Simulation summary

formula, symmetry, case, functional, remark, result, experimental value
SrPd2Al, Pmmn, -, r2SCAN meta-GGA, "metallic, and in good metals electrons carry most of the heat", electronic thermal conductivity κe at 300 K estimated using the Wiedemann-Franz law 67 W/(m K); bulk modulus divided by modulus of rigidity 2.49; longitudinal speed of sound 3.88 km s⁻¹; sound velocity vT (shear mode) 1.99 km s⁻¹; average speed of sound 2.22 km s⁻¹; θD 236 K; glass limit of κ_lat 0.55 W/(m K), -
NbNi2Zn, Fm-3m, -, r2SCAN meta-GGA, -, bulk modulus B 196 GPa, -
PbC2O4, P-1, -, r2SCAN+rVV10, -, bulk modulus divided by modulus of rigidity 2.15; longitudinal speed of sound 3.09 km s⁻¹; sound velocity vT (shear mode) 1.65 km s⁻¹; average speed of sound 1.85 km s⁻¹; θD 235 K; glass limit of κ_lat 0.65 W/(m K), -
ThAsS, P4/nmm, -, r2SCAN meta-GGA, -, CIE L* 63; a* 11; b* 2; metric chroma C*ab 11, -
Ca3MgPd3, Cmcm, -, r2SCAN meta-GGA, -, volume-normalised absorption cross-section of a small spherical particle in water over 400–700 nm 35 μm²/μm³; volume-normalised absorption cross-section of a small spherical particle in water over 700–1350 nm 5.5 μm²/μm³, -
Na3Er2TmTe6, C2/m, -, r2SCAN+rVV10, 4f levels left out, distance to the convex hull 0.0 meV per atom; calculated density 6.09 g/cm3; energy of formation including the spin-orbit interaction -1.535 eV/atom, -
VCuAl2, P4/mmm, -, r2SCAN meta-GGA, "metallic, and in good metals electrons carry most of the heat", electronic thermal conductivity κe at 300 K estimated using the Wiedemann-Franz law 79 W/(m K); bulk modulus divided by modulus of rigidity 1.75; longitudinal speed of sound 6.53 km s⁻¹; sound velocity vT (shear mode) 3.72 km s⁻¹; average speed of sound 4.13 km s⁻¹; θD 515 K; glass limit of κ_lat 1.4 W/(m K), -
Pr3IrO7, Cmcm, -, HSE06 hybrid DFT, 4f levels left out, calculated minimum direct band gap 1.37 eV, "optical gap = 0.5 eV (roughly, at room temperature, from the optical conductivity, on a single crystal)"
SrCrO4, I41/amd, -, r2SCAN meta-GGA, -, distance to the convex hull 9 meV per atom; crystal binding energy relative to isolated atoms 5.32 eV/atom; calculated density 3.65 g/cm3, "SrCrO4 (monoclinic, P21/c): density = 3.9 g/cm³ (288 K)"
LaMgRu2Ge2, P4mm, -, r2SCAN meta-GGA, -, reflectivity for light of wavelength 450 nm 46 %; reflectivity for light of wavelength 550 nm 49 %; reflectivity for light of wavelength 633 nm 47 %; reflectivity for light of wavelength 650 nm 47 %, -
V6CoGe, Pm-3, -, r2SCAN meta-GGA, -, paramagnetic Curie–Weiss temperature -125 K, -
Ti2Ta3Ru, P63/mmc, 99Ru Mössbauer spectrum, r2SCAN meta-GGA, -, Ru IS vs. Ru metal 0.30 mm/s; eQV_zz(Ru) 0.39 mm/s; principal component of the electric field gradient at the ruthenium site 5.03 ×10²¹ V/m²; ηQ(Ru) 0.00, -
AgZn2Al, R-3m, -, r2SCAN meta-GGA, -, partial DOS of Ag 4d states at EF per eV and Ag atom 0.031; partial DOS of Zn 3d states at EF per eV and Zn atom 0.007; partial DOS of Al 3p states at EF per eV and Al atom 0.28, -
YCuSe2, C2/m, -, r2SCAN meta-GGA, -, E(VB) − E(VB−1) 0.01 eV, -
Mg14AgGa, Amm2, -, r2SCAN meta-GGA, -, CIE L* 96; a* 0.00; b* 1; metric chroma C*ab 1, -
Fe3Co, P4/nmm, -, r2SCAN meta-GGA, -, reflectivity for light of wavelength 450 nm 51 %; reflectivity for light of wavelength 550 nm 53 %; reflectivity for light of wavelength 633 nm 54 %; reflectivity for light of wavelength 650 nm 55 %, -